crystal & space group & system & experiment & functional & remark & result \\
\hline
orthorhombic NiGe & Pnma & -0.75% uniaxial strain along [100] & unstrained NiGe (Pnma): volume 13.40 Å³/atom (diffraction) & GGA-PBE & - & atomic volume 13.7 Å³/atom \\
ordered Hg0.5Zn0.5Se0.5Te0.5 & R3m & - & - & PBE+D3(BJ) & - & lowest q = 0 optical phonon frequency ν_opt (minus sign if imaginary) 14.62 cm⁻¹ \\
In2O3 & R-3 & +3.6% shear strain between [0001] and [11-20] & - & GGA-PBEsol & - & strain energy 2.585 meV/atom; tangential stress 1.721 GPa \\
cubic GeTe & - & -1.5% isotropic strain within the (001) plane & - & r²SCAN & - & DOS within ~0.4 eV of E_F 0.137 states/eV per atom \\
Sc2Ge2Se5 & - & sheet & - & LDA & - & conduction band minimum below the vacuum level 5.08 eV \\
RuFeS4 & P2/m & biaxially strained by +1.5% in the (010) plane, cell otherwise fixed & - & LDA & - & calculated lowest direct band-gap energy E_dir 0.900 eV \\
AsScS3 & - & two-dimensional structure & - & PBE+D3(BJ) & - & average distance from each atom to its closest neighbor 2.388 Å; thickness t measured between outermost atomic centres 6.378 Å; lattice constant a 3.545 Å; cell parameter along the b axis 13.61 Å; mean As-site bond distance (CN = 3) 2.397 Å \\
BiNbS2Se2 & - & two-dimensional structure, biaxially strained in plane by +3% & - & GGA-PBEsol & doubtful & conduction band minimum below the vacuum level 5.13 eV \\
ZrTe3 & P21/m & - & volume 28.95 Å³/atom (293 K, diffraction) & rev-vdW-DF2 & - & atomic volume 29.1 Å³/atom \\
Mg5Ge3O8 & Cm & 1 GPa & - & HSE06@PBE & - & calculated bandgap 1.94 eV \\
Ca2IrO4 & Cmce & - & Ca2IrO4 (P-62m): volume 11.70 Å³/atom (diffraction) & LDA & - & atomic volume 12.0 Å³/atom \\
RuMoCN & P-6m2 & - & - & PET-OMat-S (machine-learned potential) & - & atomic volume 10.1 Å³/atom \\
TaS2 & - & two-dimensional structure & - & WC & - & lowest q = 0 optical phonon frequency ν_opt (minus sign if imaginary) 211.5 cm⁻¹ \\
Be3TlNiF9 & P-6c2 & - & - & PBE+U & - & lattice constant a 6.752 Å; unit cell dimension c 9.741 Å \\
GaAlAsSb & P3m1 & - & - & PET-OMat-S (machine-learned potential) & - & atomic volume 26.8 Å³/atom \\
Mn2AgTe4 & Fd-3m & - & - & GGA-PBE & doubtful: it includes the strain energy of another functional's geometry & formation energy -0.08 eV/atom \\
ZrPtS4 & P2/m & -4.5% isotropic strain within the (100) plane & - & PBE+rVV10L & doubtful: the gap is so narrow that the bands may be inverted & effective mass of electrons 0.63 m_0 \\
PbSnSSe & R3m & +4.5% shear strain between [1-100] and [0001] & - & HSE06 & - & calculated lowest direct band-gap energy E_dir 0.439 eV \\
MnFe3 & P2/m & - & - & GGA-PBEsol & - & atomic volume 10.7 Å³/atom \\
MoAg & Cmmm & - & - & PET-OMAD-S (machine-learned potential) & - & Hill-averaged shear modulus G_H 58.97 GPa; aggregate Young's modulus Y (VRH) 160.7 GPa \\
V2Se3Te & - & sheet, -1.2% biaxial strain in its plane & - & GGA-PBEsol & doubtful & work function 4.96 eV \\
ordered In0.75Al0.125Ga0.125P & Amm2 & - & - & r²SCAN & - & density ρ 5.322 g/cm³; average distance from each atom to its closest neighbor 2.534 Å; lattice constant a 10.66 Å; cell parameter along the b axis 7.769 Å; unit cell dimension c 7.788 Å; mean P-site bond distance (CN = 2) 2.576 Å \\
Cs2Pb2Br3Cl3 & R-3m & -1% biaxial strain in the (0001) plane & unstrained CsPbBr1.5Cl1.5 (alloy, Pnma): band gap 2.72 eV & HSE06@PBE & - & calculated lowest direct band-gap energy E_dir 2.213 eV \\
Co3Fe & P-3m1 & with the lattice vectors of Co3Al & - & GGA-PBE & - & orientationally averaged ρλ figure of merit 7.470 10⁻¹⁶ Ω m²; bulk resistivity × MFP, basal plane 6.881 10⁻¹⁶ Ω m²; c-axis resistivity scaling figure of merit (ρ_0λ) 9.013 10⁻¹⁶ Ω m² \\
MgZnAs2O7 & C2 & C2 ordered phase, 33% dissimilar pairs & - & GGA-PBEsol & doubtful: the cells may differ in a second way, such as a distortion that only some of them made, so their differences needn't come from the stated change & energy relative to the C2 ordering with 100% unlike pairs -2.569 meV/atom \\
ordered Cd0.625Hg0.125Zn0.25Se & P3m1 & uniaxial [0001] strain of +1% & - & SevenNet-l3i5+D3(BJ) (machine-learned potential) & - & strain energy 0.500 meV/atom; σ_uniaxial (tensile > 0) 0.589 GPa \\
BaTaO3 & Pm-3m & -2% biaxial strain in the (111) plane & - & MACE-MPA-0 (machine-learned potential) & - & strain energy 8.559 meV/atom; avg. in-plane stress (+ = tension) -5.011 GPa \\
Fe2Pt3Ni3 & P4mm & - & - & MACE-MPA-0 (machine-learned potential) & - & lowest q = 0 optical phonon frequency ν_opt (minus sign if imaginary) 95.50 cm⁻¹ \\
GaB3N3P & Pmm2 & - & - & PBE+D3(BJ) & - & lowest q = 0 optical phonon frequency ν_opt (minus sign if imaginary) -74.78 cm⁻¹ \\
ordered In0.25Ga0.25Al0.5N & P-42m & uniaxial [100] strain of +2%, laterally clamped & - & GGA-PBE & - & strain energy 3.510 meV/atom; σ_uniaxial (tensile > 0) 4.788 GPa \\
Fe4CoNi3 & I4/mmm & - & - & r²SCAN & - & net spin moment 1.81 μB per atom \\
ordered GaTe0.5Se0.5 & - & two-dimensional structure, uniaxial strain of +4.5% parallel to the shortest primitive vector & - & GGA-PBE & - & lowest q = 0 optical phonon frequency ν_opt (minus sign if imaginary) 46.78 cm⁻¹ \\